Calculated properties

At the DFT-PBEsol level, Ti4CN (I-4m2) shows a resistivity at 300 K of 26.3 μΩ cm.

According to DFT-PBEsol, WNb (Cmme) has a resistivity at 300 K of 6.8 μΩ cm.

According to DFT-PBEsol, delafossite CoPdO2 (R-3m) (shear strain of +2.4% between the [11-20] and [0001] directions) has a resistivity at 300 K of 4.5 μΩ cm. Measurements on unstrained CoPdO2 (R-3m) find a resistivity of 3.65 μΩ cm (in the basal plane, 300 K, four top contacts).

According to DFT-r2SCAN, AgLa3Mg2 (P4/mmm) has a resistivity at 300 K of 73.2 μΩ cm.

According to DFT-PBEsol, GaRh2CaSi (I4mm) has a resistivity at 300 K of 14.2 μΩ cm.

According to DFT-PBEsol, W2Ta3N5 (P-6m2) has a resistivity at 300 K of 91.8 μΩ cm.

According to DFT-PBEsol, AlCu2BaS4 (I-42m) (remark: doubtful) has a resistivity at 300 K of 131.9 μΩ cm.

At the DFT-PBEsol level, Mg3CuGa2Al3 (P-62m) shows a resistivity at 300 K of 9.8 μΩ cm.

At the DFT-PBEsol level, Ni2RuMo (I-4m2) shows a resistivity at 300 K of 23.7 μΩ cm.

According to DFT-PBEsol, LaAlGe (P6/mmm) has a resistivity at 300 K of 54.0 μΩ cm. When LaAlGe (body-centred tetragonal, LaPtSi type, I41md) is measured, the resistivity is 68 μΩ cm (single crystal, 300 K).

At the DFT-PBEsol level, PtPd2 (P-3m1) shows a resistivity at 300 K of 8.7 μΩ cm.

According to DFT-r2SCAN, Ti3TaC2N2 (P-6m2) has a resistivity at 300 K of 41.5 μΩ cm.

At the DFT-PBEsol level, InCuPt2 (I4/mmm) shows a resistivity at 300 K of 3.6 μΩ cm.

At the DFT-r2SCAN level, AlMoSi (P3_212) (using the TaAlSi cell parameters) shows a resistivity at 300 K of 67.6 μΩ cm.

According to DFT-r2SCAN, GaY2Te (R-3m) has a resistivity at 300 K of 46.8 μΩ cm.

At the DFT-PBEsol level, CoRuMoW (Pmm2) shows a resistivity at 300 K of 28.4 μΩ cm.